Calculated properties

Formula & Symmetry & System & Functional & Remark & Result & observed \\
\hline
ScHfSnN & P-6m2 & - & r²SCAN & - & basal-plane ρe-ph at 300 K 16.90 uOhm cm; phonon-induced electrical resistivity in the c direction at 300 K 80.51 uOhm cm; electron-phonon coupling strength λ 0.389; electron mean free path λ (300 K) 7.622 nm & - \\
Sr2IrO3 & Immm & - & r²SCAN & - & theoretical bandgap 0.00 eV & - \\
BaZn2AgSi & I4mm & - & GGA-PBEsol & - & incompressibility 65 GPa & - \\
CdInAlO4 & Imma & - & r²SCAN & without LO-TO splitting & ω_max(Γ) 672 cm^-1 & - \\
L12 PdCu3 & Pm-3m & - & r²SCAN & - & V/N 12.4 Å³/atom & volume = 12.56 Å³/atom (diffraction) \\
Rb5HBr3F & Cm & - & r²SCAN & - & V/N 34.8 Å³/atom & - \\
Au2In2SnSb & P-4m2 & - & MACE-MPA-0 (machine-learned potential) & - & V/N 25.8 Å³/atom & - \\
Rb2PdF3Cl & Amm2 & - & rSCAN & - & theoretical bandgap 1.80 eV & - \\
Hf2Ge & I4/mcm & +1% uniaxial strain along [110] & r²SCAN+SOC & - & V/N 19.3 Å³/atom & - \\
Ga5PAsSb3 & Imm2 & at 1 GPa & HSE & - & V/N 25.4 Å³/atom & - \\
stannite Cu2HgSiTe4 & I-42m & - & r²SCAN & - & incompressibility 50 GPa & - \\
Cd3SnTe4 & I-42m & - & B1WC & - & V/N 36.5 Å³/atom & - \\